DFT results

Within PBEsol, SC16 GaAs (Pa-3) (+1.5% biaxial strain in the (111) plane) is found to have a mean atomic volume of 21.2 Å³/atom. As measured, unstrained GaAs (F-43m) has a volume of 22.59 Å³/atom (diffraction). In₂AlSb₃ (I4̄m2) was studied in PET-OMAD-S (machine-learned potential) (remark: without LO-TO splitting), where its highest optical phonon frequency at Γ equals 306 cm^-1. ordered MgS₀.₂₅Te₀.₅Se₀.₂₅ (Pm) was studied in LDA+SOC, where its mean atomic volume equals 27.7 Å³/atom. Na₃AuC₄N₄ (R3c) was studied in PBEsol, where its mean atomic volume equals 16.2 Å³/atom. Within rigid-ion Morse (force field), MgSnO₃ (R32) (remark: without LO-TO splitting) is found to have a highest optical phonon frequency at Γ of 765 cm^-1. Within HSE12s, K₂TeO₄ (I4̄2m) is found to have a theoretical minimum direct energy gap of 5.295 eV. BaAu₂Ga₂ (I4/mmm) was studied in revTPSS, where its theoretical band gap equals 0.00 eV. HfPdPb (F4̄3m) was studied in rSCAN, where its mean atomic volume equals 21.9 Å³/atom. Within LDA, ZnHg₅Se₄Te₂ (P3m1) is found to have a mean atomic volume of 28.9 Å³/atom. Ba₂SrWO₆ (Fm3̄m) (fixed Ba₂CaWO₆ cell) was studied in HSE06, where its minimum optical phonon frequency ω_min at the Γ point (imaginary modes negative) equals -159.3 cm^-1. TiPt₂S₂Se₄ (Cm) was studied in r2SCAN+D3(BJ), where its theoretical minimum direct energy gap equals 0.678 eV. Y₂Ru₂Zn (Immm) (sheared by +3.6% between the [010] and [100] axes) was studied in HSEsol, where its minimum optical phonon frequency ω_min at the Γ point (imaginary modes negative) equals 111.3 cm^-1. Ti₂PtAl₃ (Cmmm) was studied in PET-OMat-S (machine-learned potential), where its bulk elastic modulus equals 128 GPa. Within MACE-MPA-0 (machine-learned potential), Ti₈Ni₂AgPd (I4/mmm) is found to have an enthalpy of formation of -0.27 eV atom⁻¹. ordered Ga₀.₅Al₀.₅BP₂ (Cm) was studied in r²SCAN, where its reciprocal of the direction-averaged inverse hole effective mass equals 0.290 m0. Al₂BiSbTe₄ (P2/m) was studied in HSE06, where its electronic density of states near the Fermi level (within about 0.2 eV) equals 0.373 states/eV per atom. CaSe₂ (C2/c) was studied in PBEsol, where its mean atomic volume equals 24.8 Å³/atom. Within r2SCAN+D3(BJ), Bi2Sb2S3Te3 (R-3m) is found to have a theoretical band gap of 0.00 eV. LaYPtGe (Amm2) was studied in optB86b-vdW, where its enthalpy of formation equals -1.04 eV atom⁻¹. Within PBEsol, Ca₄Nb₂Se₉ (P6₃/m) (remark: doubtful) is found to have an average high-frequency dielectric constant of 8.665 and an orientationally averaged refractive index in the long-wavelength limit of 2.944. Within r²SCAN, YZr₃Al₈ (P3m1) is found to have a phonon resistivity ρph perpendicular to c at T = 300 K of 31.23 μΩ·cm, a phonon-limited electrical resistivity ρc at 300 K of 34.36 μΩ·cm, an e-ph coupling constant of 0.167 and a 300 K electron mean free path of 9.261 nm. Within LDA, PdPt₃Zn₄ (P4/mmm) (fixed PdAu₃Zn₄ cell) is found to have an electronic density of states near the Fermi level (within about 0.2 eV) of 0.458 states/eV per atom. WPtAl (P4/nmm) was studied in SCAN+rVV10 (remark: doubtful: it includes the strain energy of another functional's geometry), where its enthalpy of formation equals -0.43 eV atom⁻¹. K2CaCdSb2 (P-4m2) (+2.4% uniaxial strain along [100]) was studied in r2SCAN+rVV10+SOC, where its mean atomic volume equals 34.5 Å³/atom.